DFT results

When tetragonal AlGa2BN4 (P-42m) is calculated with HSE, the calculated bandgap is 4.33 eV.
We ran HSE12 on delafossite AlAgO2 (R-3m) (at 6 GPa) and found that its calculated bandgap is 3.42 eV. Experiment gives AlAgO2 (R-3m) at ambient pressure an optical gap of 3.6 eV (powder, diffuse reflectance).
We ran HISS on tetragonal AgPd2Sc (P4/mmm) and found that its calculated bandgap is 0.00 eV.
We ran HISS+SOC on AuIn2Sn (I-4m2) and found that its calculated bandgap is 0.00 eV.
When tetragonal ordered In0.2Ga0.8As (I-4) (same cell size and shape as InGa4P5) is calculated with HSE, the calculated bandgap is 1.89 eV. Experimentally, In0.2Ga0.8As (alloy, F-43m) has a band gap of 1.13 eV (film, 300 K, direct, epitaxial single crystal on (100) GaAs, n = 1e17 to 1e18 cm-3, electroreflectance).
When trigonal VZrHfN3 (P3m1) is calculated with HSEsol (remark: not the ground state; doubtful), the calculated bandgap is 0.00 eV.
When monoclinic ordered Hf0.5Zr0.5SeTe (Cm) (under biaxial strain of -1.5% in the (100) plane) is calculated with optB86b-vdW, the calculated bandgap is 0.00 eV.
When NaZnCl3 (R-3) (on the lattice of NaMnCl3) is calculated with r²SCAN, the calculated bandgap is 4.67 eV.
We ran GGA-PBEsol on rhombohedral NbKO3 (ε_[1-100] = +1%, uniaxial) (remark: doubtful: the cells may differ in a second way, such as a distortion that only some of them made, so their differences needn't come from the stated change) and found that its calculated bandgap is 2.04 eV.
We ran HSE on tetragonal InAgS2 (under biaxial strain of -3% in the (001) plane) and found that its calculated bandgap is 1.53 eV. Experiment gives unstrained InAgS2 (tetragonal chalcopyrite, I-42d) a band gap of 1.87 eV.
When TaZrC2 (P-6) is calculated with HISS, the calculated bandgap is 0.00 eV.
We ran HSE on tetragonal Hf2Ge (I4/mcm) (ε_[100] = +3%, uniaxial) and found that its calculated bandgap is 0.00 eV. As measured, unstrained Hf2Ge (I4/mcm) has a band gap of 0 eV (metallic, no gap).
We ran HISS+SOC on orthorhombic ZrO2 (Pnma) and found that its calculated bandgap is 6.70 eV. In experiments on ZrO2 (P21/c), the band gap is 5.5 eV.
We ran GGA-PBEsol on tetragonal NiPt2Fe (P4/mmm) (under biaxial strain of +1% in the (001) plane) and found that its calculated bandgap is 0.00 eV.
When LiO (P42/mnm) (-3% biaxial strain in the (001) plane, other dimensions held) is calculated with RS-DDH, the calculated bandgap is 7.67 eV. As measured, unstrained LiO (P63/mmc) has an optical gap of 3.0 eV (powder, 295 K, UV/Vis diffuse reflectance).
When tetragonal BeSe (P4/nmm) is calculated with HSE06+D3(BJ), the calculated bandgap is 3.51 eV. As measured, BeSe (adamantine, F-43m) has a band gap of 4.3 eV (300 K).
When orthorhombic CsC (Immm) is calculated with DD-r²SCANH, the calculated bandgap is 5.64 eV.
We ran LMBJ on cubic AlLiK2H6 (at 3 GPa) and found that its calculated bandgap is 5.18 eV.
When monoclinic TiSn2Te6 (C2/m) is calculated with rVV10, the calculated bandgap is 0.00 eV.
We ran HSE on CdBe4S2Se3 (Imm2) (+3% uniaxial strain along [010], other dimensions held) and found that its calculated bandgap is 3.05 eV.
When TiAu4Ag (C2/m) is calculated with HSE, the calculated bandgap is 0.00 eV.
We ran DFT-LDA on ε1-Cu3Ge (under biaxial strain of +0.75% in the (001) plane) and found that its calculated bandgap is 0.00 eV.
We ran GGA-PBEsol on trigonal SbGa3N2As2 (P3m1) and found that its calculated bandgap is 0.00 eV.
We ran r²SCAN on tetragonal Pb2AcNaSe4 (I4/mmm) and found that its calculated bandgap is 1.19 eV.